Calculated properties

orthorhombic platinum monogermanide by r2SCAN → ΔEf -0.47 eV atom⁻¹ [experimental value: formation enthalpy -91 kJ/mol, or -0.47 eV per atom (by direct synthesis calorimetry)]
cubic barium hexaboride (BaB6) (space group Pm-3m) by r2SCAN+rVV10 → compression modulus 152 GPa
orthorhombic rubidium tetrachlorocuprate (Rb2CuCl4) (space group Cmce) by PBE0 → shear modulus of a randomly oriented polycrystal 6.77 GPa, Young's modulus (isotropic average) 17.4 GPa, ν (polycrystalline) 0.289, second-order elastic constant C11 37.4 GPa, second-order elastic constant C12 9.8 GPa, second-order elastic constant C13 10.9 GPa
rhombohedral AgAsSe2 (space group R-3m), on the r2SCAN structure by r2SCAN with independent particles and HSE06's gap, where absorption reaches 1 per μm (remark: by direct transitions alone, 0.85 eV above the indirect gap) → calculated optical band gap energy 1.23 eV [experimental value: AgAsSe2 (rocksalt (B1), Fm-3m): band gap 0.9 eV]
AuCu3-type TmIn3 by RPBE → lattice parameter along the a axis 4.684 Å [experimental value: a = 4.561 Å (diffraction)]
tetragonal pentaniobium trisilicide (Nb5Si3) (space group I4/mcm) by HSE06 → mean atomic volume 15.9 Å³ per atom [experimental value: volume 16.03 Å³/atom (diffraction)]
Pd2In3 (space group P-3m1), on the r2SCAN structure by RPA → cohesive energy 3.46 eV atom⁻¹
ferruccite (sodium tetrafluoroborate) by PET-MAD (a learned potential that was trained on r2SCAN), at its own relaxed structure and not DFT's → mean atomic volume 11.6 Å³ per atom [experimental value: volume 12.11 Å³/atom (diffraction)]